With r2SCAN meta-GGA, we obtain for Ta3Si5 (space group Pmmm, No. 47) a ρ of 9.306 g/cm³, an average nearest-neighbour interatomic distance of 2.550 Å, a lattice constant a of 3.512 Å, a length of lattice vector b of 3.534 Å, a lattice parameter c of 9.822 Å and an average distance from the Si site to its first coordination shell of 2.921 Å.

Calculations on CdZnSeTe (space group R3m) (-3.6% biaxial strain in the (10-10) plane) with HSE06+D3(BJ)-ATM yield a calculated band gap Eg of 1.5 eV.

With PET-MAD-S 1.6 (machine-learned potential), we obtain for ZrMoCS (space group P-6m2, No. 187) (+1% biaxial strain in the (0001) plane) an average volume per atom of 14 Å³/atom.

Experimentally, TiCu (P4/nmm) has a formation enthalpy of -19.2 kJ/mol (powder, high-temperature calorimetry). With DFT-LDA, we obtain for B2 TiCu (space group Pm-3m, No. 221) (remark: doubtful: it includes the strain energy of another functional's geometry) a ΔEf of 0.0 eV/atom.

Calculations on GdZn2 (space group P6/mmm, No. 191) (at 3 GPa) with DFT (PBE) yield a total magnetic moment per atom of 2.6 μB/atom.

With SevenNet-0+D3(BJ) (machine-learned potential), we obtain for ordered HfS1.2Se0.8 (space group P3m1, No. 156) (+2% biaxial strain in the (0001) plane, other dimensions held) a strain energy per atom of 8.278 meV atom⁻¹ and an average in-plane stress (tensile positive) of 2.858 GPa.

With DFT-LDA, we obtain for Cu2ZrP2 (space group P-3m1) (-1.2% uniaxial strain along [0001]) a density of states within about 0.2 eV of the Fermi energy of 0.135 states/eV per atom, a strain energy per atom of 1.362 meV atom⁻¹ and a uniaxial stress (tension positive) of -2.468 GPa.

Calculations on Ca2ZrSnO6 (space group P4/mmm, No. 123) (at 2.5 GPa) with PET-MAD-S 1.6+D3(BJ) (machine-learned potential) yield an average volume per atom of 13 Å³/atom.

With MACE-MPA-0 (machine-learned potential), we obtain for KCo2Ga9 (space group P6/mmm) (remark: without LO-TO splitting) a highest phonon wavenumber at q = 0 (without LO–TO splitting) of 301 cm-1.

Calculations on Ga2Al5As7 (space group C2, No. 5) with DFT (PBE) yield a harmonic mean of the directional hole effective masses of 0.196 mₑ.

With DFT-LDA, we obtain for ordered CdMnSe0.5Te1.5 (space group Cm, No. 8) (+4.5% biaxial strain in the (001) plane) a maximum local spin moment of 4.746 μB.

With PBEsol+D3(BJ)-ATM+SOC, we obtain for BiTaSe4 (space group Cmmm, No. 65) a calculated band gap Eg of 0.0 eV.

Calculations on ordered PbHf0.5Ti0.5O3 (space group R3m, No. 160) with PW91 yield an electron band mass of 1.24 mₑ.

Calculations on ordered Ge0.25Si0.75O2 (space group P3, No. 143) (+1.2% biaxial strain in the (0001) plane) with PBE0@PBE yield a calculated minimum vertical band gap of 7.420 eV.

Calculations on 1T-vanadium ditelluride (space group P-3m1, No. 164) (+3% uniaxial strain along [0001], other dimensions held) with PBE+D3(BJ) yield a total magnetic moment per atom of 0.3 μB/atom.

Calculations on a free-standing 2D crystal of ordered AlTe0.25Se0.25S0.5 with r2SCAN meta-GGA yield a calculated minimum vertical band gap of 1.882 eV.